Simulation summary

Task: estimate the r²SCAN+D3(BJ) result for AsSbSeTe₂ in C2/m.
Answer: ΔEf -0.1 eV/atom

Q: What does rSCAN give for AlMg in Pm-3m?
A: The mean atomic volume is 19 A^3/atom.

Q: What does PET-MAD-S 1.6 (machine-learned potential) give for GaIn₂NaI₄ in P2/m (remark: without LO-TO splitting)?
A: The highest-frequency Γ mode without LO–TO splitting is 125 cm⁻¹.

Q: What does HSE06 give for Al₄Pt₃Co in R3 (pressure: 6 GPa)?
A: The DOS within ~0.2 eV of EF is 0.425 states/eV per atom.

Q: What does r²SCAN give for ordered Ga₀.₆Al₀.₄P₀.₄Sb₀.₆ in R3m?
A: The calculated VBM–CBM gap is 0.6 eV.

Q: What does GGA-PBEsol give for CdPt5Sb in P4/mmm?
A: The ΔEf is -0.2 eV/atom.

Q: What does PBEsol+DMFT give for VAu7 in Fm-3m?
A: The largest long-lived d-shell local moment in the paramagnetic state is 3.359 μB and the largest instantaneous d-shell magnetic moment is 3.503 μB.

Task: estimate the GGA-PBEsol result for V₃Ba₂O₉ in P2₁ (+0.75% uniaxial strain parallel to [001]).
Answer: net magnetization 0.1 μB/atom

Task: estimate the M06-2X result for BaS₃ in Cmcm (lattice parameters set to BaSe₃ values).
Answer: calculated VBM–CBM gap 4.2 eV
Measurements on BaS3 (P-421m) find a band gap of 2.51 eV (nanostructure, diffuse reflectance).

Q: What does HSE06 give for Ca₂H₂BrI in P4mm (remark: without LO-TO splitting)?
A: The highest-frequency Γ mode without LO–TO splitting is 1016 cm⁻¹.

Task: estimate the PET-MAD-S 1.6+D3(BJ) (machine-learned potential) result for Ag₂TeBr₆ in R-3.
Answer: ΔEf -0.6 eV/atom

Task: estimate the HSE06 result for c-Zr3N4 in I-43d (+2% biaxial strain in the (001) plane, other dimensions held) (remark: without LO-TO splitting).
Answer: highest-frequency Γ mode without LO–TO splitting 679 cm⁻¹

Task: estimate the LDA result for CoZn₃N in P4/mmm (+1% uniaxial strain parallel to [001]).
Answer: net magnetization 0.1 μB/atom

Task: estimate the r²SCAN+SOC result for ordered In₀.₅Al₁.₅NP in P3m1 (lattice parameters set to GaAl₃N₂P₂ values) (remark: doubtful: the gap is so narrow that the bands may be crossed or inverted).
Answer: calculated VBM–CBM gap 0.0 eV

Task: estimate the HSE06 result for Ag₂CaGeS₄ in I222 (-0.75% uniaxial strain parallel to [100]).
Answer: distance from calcium to the furthest atom in its first coordination sphere 2.874 Å

Q: What does PBEsol+SOC give for RuFrCl₂F₄ in P-1 (remark: not the ground state)?
A: The largest atomic spin magnetic moment is 1.974 μB and the maximum magnitude of the site-projected orbital moment is 0.019 μB.